{"compound": "In₂Cu", "space_group": "No. 12", "method": "DFT (PBEsol)", "atomic volume [Å^3/atom]": 19.9}
{"compound": "BiCuPCl", "space_group": "No. 160", "system": "P = 1 GPa", "method": "PET-OMAD-S+D3(BJ) (machine-learned potential)", "atomic volume [Å^3/atom]": 23.1}
{"compound": "ordered Cd₀.₂₅Zn₀.₇₅O", "space_group": "No. 8", "system": "(001)-plane biaxial strain: +2.25%", "method": "SevenNet-l3i5 (machine-learned potential)", "atomic volume [Å^3/atom]": 13.7}
{"compound": "TiZrMoHfO₈", "space_group": "No. 3", "method": "DFT-LDA", "atomic volume [Å^3/atom]": 12.7}
{"compound": "ZrSiC₂", "space_group": "No. 160", "system": "uniaxial strain ∥ [0001]: +1.5%", "method": "DFT (PBEsol)", "atomic volume [Å^3/atom]": 13.2}
{"compound": "BiInF₄", "space_group": "No. 65", "method": "SevenNet-l3i5 (machine-learned potential)", "atomic volume [Å^3/atom]": 21.7}
{"compound": "MgO", "space_group": "Fm-3m", "system": "at 6 GPa", "method": "DFT (r2SCAN)", "atomic volume [Å^3/atom]": 8.9, "expt.": "MgO (Fm-3m) at ambient pressure: volume 9.34 Å³/atom (300 K, diffraction)"}
{"compound": "PtZrSi", "space_group": "No. 216", "method": "MACE-MPA-0 (machine-learned potential)", "atomic volume [Å^3/atom]": 19.1, "expt.": "PtZrSi (Pnma): volume 16.17 Å³/atom (295 K, diffraction)"}
{"compound": "ordered Sn₀.₅Si₀.₅O₂", "space_group": "No. 3", "method": "rigid-ion Morse (force field)", "atomic volume [Å^3/atom]": 16.0}
{"compound": "InCuAgPd₃", "space_group": "No. 187", "system": "P = 2.5 GPa", "method": "DFT (PBE)", "atomic volume [Å^3/atom]": 16.0}
{"compound": "YSc4N5", "space_group": "Immm", "method": "PET-OMAD-S (machine-learned potential)", "atomic volume [Å^3/atom]": 11.8}
{"compound": "WZrO₅", "space_group": "No. 107", "method": "PET-OMat-S (machine-learned potential)", "atomic volume [Å^3/atom]": 20.1}
{"compound": "Ni₃Cs₂P₂I₂", "space_group": "No. 42", "system": "P = 1 GPa", "method": "PET-OMAD-S+D3(BJ) (machine-learned potential)", "remark": "doubtful: it relaxed to a cell whose proportions differ from the given one's by over 8%", "atomic volume [Å^3/atom]": 24.3}
{"compound": "RhFeSc", "space_group": "No. 74", "method": "PET-OMat-S (machine-learned potential)", "atomic volume [Å^3/atom]": 15.5}
{"compound": "Al₃Ga₅Se₆S₂", "space_group": "No. 156", "method": "PBE+D3(BJ)", "atomic volume [Å^3/atom]": 23.8}
{"compound": "Ga₂BP₂Sb", "space_group": "No. 156", "method": "DFT (PBE)", "atomic volume [Å^3/atom]": 20.4}
{"compound": "ZrTiPb₂O₆", "space_group": "No. 123", "method": "DFT-LDA", "atomic volume [Å^3/atom]": 12.9}
{"compound": "scheelite-type ZrSiO₄", "system": "(001)-plane biaxial strain: +1%", "method": "rigid-ion Morse (force field)", "atomic volume [Å^3/atom]": 10.1, "expt.": "unstrained ZrSiO4 (I41/a): volume 10.09 Å³/atom (diffraction)"}
{"compound": "Cu₃ScSe₃", "space_group": "No. 148", "system": "P = 10 GPa", "method": "DFT (PBEsol)", "atomic volume [Å^3/atom]": 16.0}
{"compound": "CrHfCN", "space_group": "P4/mmm", "method": "MACE-MPA-0 (machine-learned potential)", "atomic volume [Å^3/atom]": 10.4}
{"compound": "WMo2N3", "space_group": "P-6m2", "method": "DFT (PBEsol)", "atomic volume [Å^3/atom]": 9.9}
{"compound": "wurtzite CdS", "system": "uniaxial strain ∥ [112̄0]: +2%", "method": "Stillinger-Weber (force field)", "atomic volume [Å^3/atom]": 25.1, "expt.": "unstrained CdS (P63mc): volume 25.12 Å³/atom (diffraction)"}
{"compound": "Sn₂RbPCl₆", "space_group": "No. 123", "system": "(100)-plane biaxial strain: -1.2%", "method": "DFT (PBEsol)", "atomic volume [Å^3/atom]": 29.6}
{"compound": "MoReS2Se2", "space_group": "P-6m2", "system": "-1.6% biaxial strain in the (0001) plane", "method": "PBE+D3(BJ)", "atomic volume [Å^3/atom]": 17.6}